How well do first-principles methods describe C5H8N6OS2 (P-1)?

Volume: calculated: r²SCAN+rVV10 10.61 Å³/atom | lab: 11.32 Å³/atom (293 K, diffraction)